r2SCAN meta-GGA predicts that YInO3 (space group Pnma) (remark: without LO-TO splitting) has a highest optical phonon frequency at Γ of 630 cm⁻¹. In the lab, YInO3 (P63cm) shows a highest zone-centre phonon of 611 cm⁻¹ (powder, 295 K, Raman).

DFT (PBEsol) predicts that In2Ni (space group Fm-3m) (remark: without LO-TO splitting) has a highest optical phonon frequency at Γ of 182 cm⁻¹.

PET-OMAD-S+D3(BJ) (machine-learned potential) gives Zn3SeTe2 (space group Imm2) (remark: without LO-TO splitting) a highest optical phonon frequency at Γ of 228 cm⁻¹.

r2SCAN+D3(BJ)-ATM predicts that VNO2F6 (space group Cmmm) (remark: without LO-TO splitting) has a highest optical phonon frequency at Γ of 2452 cm⁻¹.

PET-MAD-S 1.6 (machine-learned potential) gives Cu2La2GeSi (space group P4mm) (remark: without LO-TO splitting) a highest optical phonon frequency at Γ of 223 cm⁻¹.

PET-OMAD-S (machine-learned potential) gives B2 NiAl (space group Pm-3m) (remark: without LO-TO splitting) a highest optical phonon frequency at Γ of 297 cm⁻¹.

DFT (PBEsol) gives BaPb3S4 (space group Cmmm) (+0.8% uniaxial strain along [010]) (remark: without LO-TO splitting) a highest optical phonon frequency at Γ of 247 cm⁻¹.

r2SCAN meta-GGA gives delta-WN (space group P-6m2) (+5.4% shear strain between [1-100] and [11-20]) (remark: without LO-TO splitting) a highest optical phonon frequency at Γ of 479 cm⁻¹.

r2SCAN+D3(BJ) predicts that TiHfTe6 (space group Pm) (remark: without LO-TO splitting) has a highest optical phonon frequency at Γ of 256 cm⁻¹.

PET-OMAD-S (machine-learned potential) predicts that GaCuZnIr (space group F-43m) (remark: without LO-TO splitting) has a highest optical phonon frequency at Γ of 206 cm⁻¹.

PET-OMAD-S (machine-learned potential) gives GaB2NAs2 (space group P3m1) (remark: without LO-TO splitting) a highest optical phonon frequency at Γ of 890 cm⁻¹.

PET-OMat-S (machine-learned potential) gives SrBa3Ge2S8 (space group Pm) (remark: without LO-TO splitting) a highest optical phonon frequency at Γ of 389 cm⁻¹.

r2SCAN meta-GGA gives MgSe (space group R3m) (remark: without LO-TO splitting) a highest optical phonon frequency at Γ of 329 cm⁻¹.

DFT (PBEsol) gives rocksalt SrO (-0.8% biaxial strain in the (001) plane) (remark: without LO-TO splitting) a highest optical phonon frequency at Γ of 224 cm⁻¹. As measured, unstrained SrO (Fm-3m) has a highest zone-centre phonon of 224.2 cm⁻¹ (TO mode).

DFT (PBEsol) predicts that BeNaSb (space group P63/mmc) (remark: without LO-TO splitting) has a highest optical phonon frequency at Γ of 533 cm⁻¹.

PET-OMAD-S (machine-learned potential) gives Au2Ag2SnSb (space group R3m) (remark: without LO-TO splitting) a highest optical phonon frequency at Γ of 155 cm⁻¹.

DFT (PBEsol) predicts that RhLuF6 (space group R-3) (remark: without LO-TO splitting) has a highest optical phonon frequency at Γ of 620 cm⁻¹.

PET-OMat-S (machine-learned potential) gives inverse Heusler Fe2CoSi (space group F-43m) (remark: without LO-TO splitting) a highest optical phonon frequency at Γ of 319 cm⁻¹.

MACE-MPA-0+D3(BJ) (machine-learned potential) gives ZrSn2S2Se4 (space group P3m1) (+1.2% uniaxial strain along [0001]) (remark: without LO-TO splitting) a highest optical phonon frequency at Γ of 310 cm⁻¹.

HSE12s predicts that IrLiCs2Cl6 (space group Fm-3m) (remark: without LO-TO splitting) has a highest optical phonon frequency at Γ of 325 cm⁻¹.

DFT-LDA predicts that CuAgCl6 (space group R-3) (remark: without LO-TO splitting) has a highest optical phonon frequency at Γ of 304 cm⁻¹.

r2SCAN+D3(BJ) predicts that SnNI (space group P4/nmm) (on the lattice of CeNI) (remark: without LO-TO splitting) has a highest optical phonon frequency at Γ of 636 cm⁻¹.

r2SCAN meta-GGA predicts that TiCuIn (space group P63/mmc) (remark: without LO-TO splitting) has a highest optical phonon frequency at Γ of 241 cm⁻¹.

PET-OMat-S (machine-learned potential) gives GaPdPt2 (space group P4/mmm) (remark: without LO-TO splitting) a highest optical phonon frequency at Γ of 214 cm⁻¹.

r2SCAN meta-GGA predicts that Bi2CaSrO6 (space group R3) (-2.25% biaxial strain in the (10-10) plane) (remark: without LO-TO splitting) has a highest optical phonon frequency at Γ of 631 cm⁻¹.

HSE06 hybrid DFT gives TiIr (space group Cmmm) (-1.5% biaxial strain in the (001) plane) (remark: without LO-TO splitting) a highest optical phonon frequency at Γ of 341 cm⁻¹.

vdW-DF-cx predicts that RuIrW2 (space group I4/mmm) (remark: without LO-TO splitting) has a highest optical phonon frequency at Γ of 206 cm⁻¹.

MACE-MPA-0+D3(BJ) (machine-learned potential) predicts that Cu2ScLuO4 (space group P-3m1) (remark: without LO-TO splitting) has a highest optical phonon frequency at Γ of 733 cm⁻¹.

r2SCAN meta-GGA predicts that Ag4TeS7 (space group P1) (+3.6% biaxial strain in the (001) plane, other dimensions held) (remark: without LO-TO splitting) has a highest optical phonon frequency at Γ of 433 cm⁻¹.

DFT (PBEsol) predicts that TiK2Cl2I4 (space group C2/m) (remark: without LO-TO splitting) has a highest optical phonon frequency at Γ of 359 cm⁻¹.

DFT (PBEsol) predicts that Ti3Mo3AgAl (space group R3) (remark: without LO-TO splitting) has a highest optical phonon frequency at Γ of 326 cm⁻¹.

PET-OMat-S (machine-learned potential) predicts that HgCd4S3Te2 (space group R3m) (+4.5% shear strain between [11-20] and [1-100]) (remark: without LO-TO splitting) has a highest optical phonon frequency at Γ of 270 cm⁻¹.